Calculated properties

GePbCSn (space group P3m1)
functional: GGA-PBEsol
DOS within ~0.2 eV of E_F: 0.465 states/eV per atom
Fermi-surface average of v_F: 7.051 10⁵ m/s

theta-Ni2Si (space group P63/mmc), at 10 GPa
functional: GGA-PBEsol
DOS within ~0.2 eV of E_F: 0.530 states/eV per atom

Sr2RuNbO6 (space group I4/m), -1.5% biaxial strain in the (001) plane
functional: DFT-LDA
DOS within ~0.2 eV of E_F: 0.395 states/eV per atom
spin polarization near the Fermi level: -53.76 %
largest on-site spin moment: 0.481 Bohr magnetons

AlLu2As3 (space group P-6m2)
functional: GGA-PBEsol
DOS within ~0.2 eV of E_F: 0.182 states/eV per atom

GeWO5 (space group Amm2)
functional: GGA-PBE
DOS within ~0.2 eV of E_F: 0.121 states/eV per atom

Nb3Ti2N5 (space group R-3m)
functional: AM05
DOS within ~0.2 eV of E_F: 0.447 states/eV per atom

Ni2GeSi (space group Pmc21), -1.5% uniaxial strain along [100]
functional: GGA-PBEsol
DOS within ~0.2 eV of E_F: 0.293 states/eV per atom
strain energy: 0.796 meV/atom
σ_uniaxial (tensile > 0): -1.487 GPa

NiPd2IrGe2 (space group P-4m2), uniaxial ε_[100] = +2.4%, ε_⊥ = 0
functional: GGA-PBEsol
DOS within ~0.2 eV of E_F: 0.382 states/eV per atom
strain energy: 5.474 meV/atom
σ_uniaxial (tensile > 0): 5.240 GPa

FeCoPtNi (space group Pmmm), -1.6% biaxial strain in the (010) plane
functional: revTPSS
DOS within ~0.2 eV of E_F: 0.570 states/eV per atom
Fermi-surface average of v_F: 4.354 10⁵ m/s
spin polarization near the Fermi level: -34.67 %
largest on-site spin moment: 2.891 Bohr magnetons

CuS (space group P42/mmc)
functional: WC
DOS within ~0.2 eV of E_F: 0.377 states/eV per atom
Fermi-surface average of v_F: 6.450 10⁵ m/s

IrVSi2 (space group Pmc21), (001) plane strained biaxially by -2%
functional: r²SCAN
DOS within ~0.2 eV of E_F: 0.433 states/eV per atom
strain energy: 10.71 meV/atom
mean biaxial stress (tension positive): -6.286 GPa

W2NbS3Se3, free-standing 2D crystal
functional: GGA-PBEsol
DOS within ~0.2 eV of E_F: 0.454 states/eV per atom

VRbKF6 (space group F-43m)
functional: SCAN
DOS within ~0.2 eV of E_F: 0.843 states/eV per atom
spin polarization near the Fermi level: 100 %
largest on-site spin moment: 0.971 Bohr magnetons

Ni2Al3 (space group R-3m), (11-20) plane strained biaxially by +3%
functional: DFT-LDA
DOS within ~0.2 eV of E_F: 0.654 states/eV per atom

bcc Ba
functional: r2SCAN+D4
DOS within ~0.2 eV of E_F: 1.211 states/eV per atom
Fermi-surface average of v_F: 4.020 10⁵ m/s
Voigt–Reuss–Hill shear modulus: 6.23 GPa
E_Hill: 15.06 GPa
elastic stiffness constant C11: 13.08 GPa
elastic stiffness constant C12: 6.43 GPa
measured: shear modulus 5 GPa, Young's modulus 12.8 GPa (bcc), C11 12.6 GPa (single crystal), C12 8 GPa (single crystal)

EuAl2Si2 (space group P-3m1), +1.5% uniaxial strain along [0001], other dimensions held
functional: WC
remark: doubtful
DOS within ~0.2 eV of E_F: 0.548 states/eV per atom
spin polarization near the Fermi level: 73.23 %

Cu5Ni3Pt2 (space group C2/m)
functional: GGA-PBE
remark: doubtful
DOS within ~0.2 eV of E_F: 0.653 states/eV per atom

Hg2AsBr (space group P3m1)
functional: r²SCAN
DOS within ~0.2 eV of E_F: 0.133 states/eV per atom

ordered W0.5Mo0.5 (space group Cmmm), (001) plane strained biaxially by -3.6%
functional: WC
DOS within ~0.2 eV of E_F: 0.561 states/eV per atom
strain energy: 69.74 meV/atom
mean biaxial stress (tension positive): -21.17 GPa

GaCoCr2 (space group Fm-3m)
functional: WC
DOS within ~0.2 eV of E_F: 1.160 states/eV per atom
Fermi-surface average of v_F: 1.860 10⁵ m/s
spin polarization near the Fermi level: 50.95 %
largest on-site spin moment: 2.128 Bohr magnetons

AlIn3N2P2 (space group P3m1), constrained to the Ga3AlN2P2 lattice
functional: r²SCAN
DOS within ~0.2 eV of E_F: 0.066 states/eV per atom

MnInO3 (space group R3m)
functional: GGA-PBE
remark: not the ground state
DOS within ~0.2 eV of E_F: 0.155 states/eV per atom
spin polarization near the Fermi level: 67.24 %
largest on-site spin moment: 3.697 Bohr magnetons
measured: MnInO3 (P63cm): ordered moment 3.25 μB (for Mn, at 1.5 K, by neutron diffraction, on a powder)

VWN2 (space group P-3m1)
functional: DFT-LDA
DOS within ~0.2 eV of E_F: 0.480 states/eV per atom
Fermi-surface average of v_F: 5.024 10⁵ m/s

Ni (space group Fm-3m)
functional: r²SCAN
DOS within ~0.2 eV of E_F: 1.274 states/eV per atom
Fermi-surface average of v_F: 3.436 10⁵ m/s
spin polarization near the Fermi level: -77.55 %
largest on-site spin moment: 0.738 Bohr magnetons
measured: ordered moment 0.62 μB (for Ni, neutron scattering)

PbGeS4 (space group Cmmm)
functional: r²SCAN
DOS within ~0.2 eV of E_F: 0.358 states/eV per atom

ordered Sn0.6Ge0.1Si0.3 (space group Cm)
functional: revPBE
remark: doubtful
DOS within ~0.2 eV of E_F: 0.043 states/eV per atom

NbN (space group Fm-3m)
functional: r2SCAN+SOC
DOS within ~0.2 eV of E_F: 0.433 states/eV per atom
Fermi-surface average of v_F: 8.917 10⁵ m/s
Voigt–Reuss–Hill shear modulus: 127.5 GPa
E_Hill: 338.2 GPa
elastic stiffness constant C11: 678.1 GPa
elastic stiffness constant C12: 148.2 GPa
measured: shear modulus 165 GPa (Voigt average of elastic constants measured by neutron scattering), Young's modulus 400 GPa (sound velocity), C11 608 GPa (295 K, neutron scattering), C12 134 GPa (295 K, neutron scattering)

PtAu (space group P-6m2), +2.25% biaxial strain in the (0001) plane, other dimensions held
functional: revPBE
remark: doubtful
DOS within ~0.2 eV of E_F: 0.589 states/eV per atom

NbVSe2Te2 (space group P-6m2), at 3 GPa
functional: PW91
DOS within ~0.2 eV of E_F: 1.109 states/eV per atom
spin polarization near the Fermi level: -16.12 %
largest on-site spin moment: 0.612 Bohr magnetons

AgLi3 (space group Fm-3m), (001)-plane biaxial strain: +2.4%, cell clamped out of plane
functional: PBE+D3(BJ)
DOS within ~0.2 eV of E_F: 0.370 states/eV per atom
Fermi-surface average of v_F: 7.553 10⁵ m/s
strain energy: 3.319 meV/atom
mean biaxial stress (tension positive): 1.404 GPa

ordered Zr0.25Ti0.75Si (space group Pm)
functional: GGA-PBE
DOS within ~0.2 eV of E_F: 0.315 states/eV per atom

NiPtSi2 (space group Pmn21)
functional: GGA-PBEsol
DOS within ~0.2 eV of E_F: 0.272 states/eV per atom